Calculated properties

## C₂Nb₂SiTa₂ in No. 160, R3m-ordered, unlike-pair fraction 21%
r2SCAN results
atomic volume: 14 Å^3/atom

## AuBi₃Na₂S₈Zr in No. 12
PBEsol results
atomic volume: 24 Å^3/atom

## C4H4TlI3N2 in P-1, -0.75% uniaxial strain along [010]
HSE06+D3(BJ) results
atomic volume: 20 Å^3/atom

## Cu2SrSnSe4 in I-42m
r2SCAN results
atomic volume: 25 Å^3/atom

## titanium telluride (Ti₅Te₄) in No. 87
PET-OMat-S (machine-learned potential) results
atomic volume: 22 Å^3/atom
experiment: volume 21.65 Å³/atom (diffraction)

## zinc indium tin nitride (ZnIn₂SnN₄) in No. 6
PET-OMAD-S (machine-learned potential) results
atomic volume: 15 Å^3/atom

## barium copper phosphide (Ba₂CuP₂) in No. 36
PET-OMAD-S (machine-learned potential) results
atomic volume: 28 Å^3/atom

## Rb2Na2Pb4SbAs3 in Cm, +2% biaxial strain in the (001) plane
SevenNet-l3i5 (machine-learned potential) results
atomic volume: 36 Å^3/atom

## GePbTe₆ in No. 123
MACE-MPA-0 (machine-learned potential) results
atomic volume: 32 Å^3/atom

## CsCl-type AgSc
PBEsol results
atomic volume: 19 Å^3/atom
experiment: volume 19.86 Å³/atom (diffraction)

## As₄La₅Sb in No. 139
r2SCAN results
atomic volume: 31 Å^3/atom

## CdCu₂SiTe₄ in No. 40
PBEsol results
atomic volume: 27 Å^3/atom